Computed values

Q: What does GGA-PBEsol give for Fe2Ge3Si in Fmm2, orthorhombic (applied [001]–[010] shear of +3%)?
A: The N(E) within ~0.4 eV of E_F is 0.462 states/eV per atom, the max. atomic spin moment m_s is 1.186 μB, the strain energy E_s is 4.946 meV/atom and the shear stress σ_s is 3.919 GPa.

Task: estimate the GGA-PBE result for Ba3TaTi2O9 in P4/mmm, tetragonal (+2% strain applied along the [110] axis).
Answer: N(E) within ~0.4 eV of E_F 0.191 states/eV per atom, spin polarization around the Fermi energy 18.63 %, strain energy E_s 4.045 meV/atom and σ_uniaxial (tensile > 0) 4.920 GPa

Task: estimate the GGA-PBEsol result for HfTaNbN3 in P21/m (-1.6% uniaxial strain along [100]).
Answer: N(E) within ~0.4 eV of E_F 0.306 states/eV per atom, strain energy E_s 2.868 meV/atom and σ_uniaxial (tensile > 0) -5.195 GPa

Task: estimate the GGA-PBE result for ReCrO4 in Immm, orthorhombic (+2.25% strain applied along the [001] axis).
Answer: N(E) within ~0.4 eV of E_F 0.343 states/eV per atom, max. atomic spin moment m_s 2.482 μB, strain energy E_s 5.268 meV/atom and σ_uniaxial (tensile > 0) 7.521 GPa
In the lab, unstrained ReCrO4 (C2/m) shows an ordered moment of 1.91 μB (for Cr, 2 K, neutron powder diffraction).

Q: What does GGA-PBE give for NbWCN in P3m1, trigonal?
A: The N(E) within ~0.4 eV of E_F is 0.407 states/eV per atom.

Q: What does GGA-PBE give for TiMoN2 in P3m1, trigonal ((0001) biaxial strain, ε = +2.4%)?
A: The N(E) within ~0.4 eV of E_F is 0.478 states/eV per atom, the strain energy E_s is 17.69 meV/atom and the avg. in-plane stress (+ = tension) is 11.70 GPa.

Task: estimate the LDA result for W3MoSe2Te6 in Pm, monoclinic.
Answer: N(E) within ~0.4 eV of E_F 0.292 states/eV per atom

Q: What does GGA-PBEsol give for MgMn6Sn6 in P6/mmm, hexagonal (ferromagnetic configuration)?
A: The N(E) within ~0.4 eV of E_F is 0.631 states/eV per atom, the spin polarization around the Fermi energy is -29.13 % and the max. atomic spin moment m_s is 2.400 μB.
Experiment gives MgMn6Sn6 (P6/mmm) an ordered moment of 2.32 μB (powder, for Mn, 2 K, neutron diffraction).

Task: estimate the GGA-PBE result for RbMo2O6 in Fd-3m, cubic.
Answer: N(E) within ~0.4 eV of E_F 0.455 states/eV per atom, spin polarization around the Fermi energy 41.84 % and max. atomic spin moment m_s 0.338 μB

Q: What does GGA-PBEsol give for Si11C in Pm, monoclinic ((001) biaxial strain, ε = +0.5%)?
A: The N(E) within ~0.4 eV of E_F is 0.071 states/eV per atom.

Q: What does LDA give for BaPb3 in R-3m (+2.25% shear strain between [0001] and [11-20])?
A: The N(E) within ~0.4 eV of E_F is 0.513 states/eV per atom.

Task: estimate the revTPSS result for pyrite-type FeSe2 (remark: doubtful).
Answer: N(E) within ~0.4 eV of E_F 0.125 states/eV per atom